{"formula": "ZnGaAlS4", "sg": "I-4", "xc": "MACE-MPA-0 (machine-learned potential)", "volume per atom [Å3/atom]": 22}
{"formula": "InCdCrBr6", "sg": "P312, #149", "xc": "SevenNet-l3i5 (machine-learned potential)", "volume per atom [Å3/atom]": 33}
{"formula": "PdCo2Pt5Ni2", "sg": "P2/m", "case": "+2% uniaxial strain along [100]", "xc": "r²SCAN", "volume per atom [Å3/atom]": 14}
{"formula": "La2PtAs2", "sg": "P63/mmc, #194", "case": "biaxially strained by -1.5% in the (0001) plane", "xc": "r²SCAN", "volume per atom [Å3/atom]": 25}
{"formula": "Sc3Hf2N4", "sg": "R-3m", "xc": "r²SCAN", "volume per atom [Å3/atom]": 13}
{"formula": "VMo2O8", "sg": "P-3m1, #164", "xc": "MACE-MPA-0 (machine-learned potential)", "remark": "doubtful: it relaxed to a cell whose proportions differ from the given one's by over 8%", "volume per atom [Å3/atom]": 18}
{"formula": "zinc hexafluorozirconate", "sg": "P-31c, #163", "xc": "SevenNet-0 (machine-learned potential)", "volume per atom [Å3/atom]": 15}
{"formula": "Ca2CoZnO6", "sg": "C2/m, #12", "xc": "r²SCAN", "volume per atom [Å3/atom]": 11}
{"formula": "Ti2Cr2AlC3", "sg": "P63/mmc", "xc": "GGA-PBEsol", "volume per atom [Å3/atom]": 10}
{"formula": "NiAgCu6", "sg": "Pmm2, #25", "xc": "PET-OMat-S (machine-learned potential)", "volume per atom [Å3/atom]": 12}
{"formula": "inverse spinel magnesium orthotitanate", "sg": "Imma, #74", "case": "biaxially strained by -3% in the (010) plane", "xc": "GGA-PBEsol", "volume per atom [Å3/atom]": 10}
{"formula": "RbTe", "sg": "Pbam, #55", "case": "+1.6% uniaxial strain parallel to [100]", "xc": "LDA", "volume per atom [Å3/atom]": 36}
{"formula": "Ta3CoBi", "sg": "P21/m, #11", "xc": "r²SCAN", "volume per atom [Å3/atom]": 18}
{"formula": "Ga2BN3", "sg": "Imm2, #44", "xc": "WC", "volume per atom [Å3/atom]": 9}
{"formula": "MgNi2Sb", "sg": "Fm-3m, #225", "measured": "volume 13.84 Å³/atom (diffraction)", "xc": "PET-OMat-S (machine-learned potential)", "volume per atom [Å3/atom]": 15}
{"formula": "Ru8Si", "sg": "I4/mmm, #139", "case": "+1.2% uniaxial strain parallel to [110]", "xc": "r²SCAN", "volume per atom [Å3/atom]": 14}
{"formula": "NiVSb2", "sg": "P63/mmc, #194", "xc": "BEEF-vdW", "volume per atom [Å3/atom]": 19}
{"formula": "TiPd2", "sg": "I4/mmm, #139", "case": "at 10 GPa", "xc": "AM05", "volume per atom [Å3/atom]": 14}
{"formula": "In3GaAs2Sb2", "sg": "Pmm2", "case": "+1.5% biaxial strain in the (001) plane", "xc": "PET-OMat-S (machine-learned potential)", "volume per atom [Å3/atom]": 32}
{"formula": "MnGe7SeTe7", "sg": "Cm, #8", "xc": "r²SCAN", "volume per atom [Å3/atom]": 27}
{"formula": "MgMnCu4Zn2", "sg": "P4/mmm, #123", "xc": "PET-OMat-S (machine-learned potential)", "volume per atom [Å3/atom]": 13}
{"formula": "barium metasilicate", "sg": "P212121, #19", "case": "biaxially strained by -3.6% in the (100) plane", "xc": "CHGNet 0.3.0 (machine-learned potential)", "volume per atom [Å3/atom]": 16}
{"formula": "MnCoFe2Ni2", "sg": "P2/m", "xc": "PET-OMat-S (machine-learned potential)", "volume per atom [Å3/atom]": 11}
{"formula": "palladium silicide", "sg": "P63/mmc, #194", "measured": "Pd2Si (P-62m): volume 13.94 Å³/atom (diffraction)", "xc": "GGA-PBEsol", "volume per atom [Å3/atom]": 14}
{"formula": "Co2Sn3", "sg": "P63/mmc, #194", "xc": "r²SCAN", "volume per atom [Å3/atom]": 18}
{"formula": "murdochite-type Mg6MnO8", "case": "-0.5% uniaxial strain parallel to [001]", "xc": "BEEF-vdW", "volume per atom [Å3/atom]": 10}
{"formula": "Gd2CoAl4Pb2", "sg": "I4/mmm, #139", "xc": "MACE-MPA-0 (machine-learned potential)", "volume per atom [Å3/atom]": 21}
{"formula": "MnFe5Co2", "sg": "Pmmm, #47", "xc": "MACE-MPA-0 (machine-learned potential)", "volume per atom [Å3/atom]": 12}
{"formula": "Fe3Ni2", "sg": "P4/mmm, #123", "xc": "EAM (force field)", "volume per atom [Å3/atom]": 11}
{"formula": "inverse Heusler Mn2CoSi", "xc": "WC", "volume per atom [Å3/atom]": 11}
{"formula": "Zn2Hg2SSe3", "sg": "P3m1, #156", "case": "biaxially strained by +0.8% in the (0001) plane", "xc": "HSE", "volume per atom [Å3/atom]": 26}
{"formula": "YSc2In2N5", "sg": "R3m", "case": "+0.75% uniaxial strain along [0001]", "xc": "PET-OMAD-S (machine-learned potential)", "volume per atom [Å3/atom]": 12}